DFT results

compound  symmetry  system  functional  result  experiment
BiSbTe3  P2/m  -  hybrid DFT (HSE06)  computed bandgap energy 0.5 eV  -
Ag3Hg2Ga3Te8  P-4  -  r²SCAN+rVV10  calculated density 6.49 g/cc; E_hull (compound itself excluded from the hull) 7 meV/atom; E_coh 2.77 eV/atom  -
TcSi23O48  P1  -  DFT (r2SCAN)  calculated density 1.48 g/cc; E_hull (compound itself excluded from the hull) 68 meV/atom; E_coh 6.37 eV/atom  -
Sr2PtN2  I4/mmm  temperature: 1200  PET-OMat, by classical dynamics at 300 K  linear CTE at room temperature (MD, universal potential) 17.2 10⁻⁶/K  -
InS  R3m  -  HSE06+D3  net magnetic moment μ 0.0 μB/atom  -
Ti4SiN3  P6_3/mmc  -  DFT (r2SCAN)  r2SCAN full-QHA average linear CTE at room temperature 7.8 10⁻⁶/K; fraction of the positive contribution to thermal expansion canceled by modes with negative Grüneisen parameters at room temperature (r2SCAN) 0.00 %  -
Lu2ZrO5  C2/c  -  DFT (r2SCAN)  calculated density 7.90 g/cc; E_hull (compound itself excluded from the hull) 66 meV/atom; E_coh 7.33 eV/atom  -
wurtzite GaN  P63mc  -  hybrid DFT (HSE06)  formation energy per atom -0.6 eV/atom  formation enthalpy = -130 kJ/mol (a quantity whose measured values have been debated)
MgAuZn2  I4/mmm  -  DFT (PBEsol)  calculated density 9.45 g/cc; E_hull (compound itself excluded from the hull) 41 meV/atom; density of states at the Fermi level 0.20 per eV per atom  -
LiMg3Rh2  P-3m1  -  DFT (r2SCAN)  mean atomic volume 15 Å^3/atom  -
C6O10N10F2  P2_1/c  -  G₀W₀@r²SCAN  computed G0W0+SOC direct band gap 5.48 eV; computed offset of the smallest direct gap above the band gap in G0W0 with SOC 0.00 eV  -
ThCuAl2  Cmcm  -  DFT (r2SCAN)  calculated density 7.29 g/cc; E_hull (compound itself excluded from the hull) -24 meV/atom; E_coh 4.74 eV/atom; density of states at the Fermi level 0.46 per eV per atom  -
Laves phase Ti2Ni3Si(20-23) surface  -  -  DFT (r2SCAN)  surface energy 2.4 J/m2  -
Li3FeCr2O6  C2/m  -  DFT (r2SCAN)  calculated density 4.36 g/cc; E_hull (compound itself excluded from the hull) 9 meV/atom; E_coh 5.03 eV/atom  -
Zr2ZnIn3  I4_1md  -  DFT (r2SCAN)  shear modulus G 58 GPa; modulus of elasticity in tension 145 GPa  -
kagome-staircase Mn3V2O8  -  -  r²SCAN+U+rVV10  shear modulus G 52 GPa; modulus of elasticity in tension 134 GPa  -
Hf24VGe15  Imm2  -  DFT (r2SCAN)  mean atomic volume 19 Å^3/atom  -
Bi2OSe2  P4/nmm  -  r²SCAN+D4  B0 63 GPa  -
CaAs2O6  P-31m  -  r²SCAN+rVV10, averaged at 300 K  direction-averaged hole mass 5.65 mₑ  -
Th2MgGa2  P4/mbm  (211) surface  DFT (r2SCAN)  work function φ 3.5 eV  -
Sc2GeTe4  C2/m  substitutional Na on the Ge site  the study of a defect (r²SCAN+rVV10, against HSE06's band edges)  E_f(defect) at EF = (EV + EC)/2 for the most favorable chemical potentials -0.39 eV; formation energy of the defect on its preferred site (Fermi level at midgap, most favourable chemical potentials) -0.39 eV  -
Pt5Cu3(10-11) surface  R-3m  -  DFT (r2SCAN)  surface energy 1.7 J/m2  -
Cs2SnSb2S6  P-3  (10-11) surface  DFT (r2SCAN)  surface energy 0.2 J/m2  -
YGaN2  Pna2_1  -  DFT (r2SCAN)  formation energy per atom -1.1 eV/atom  -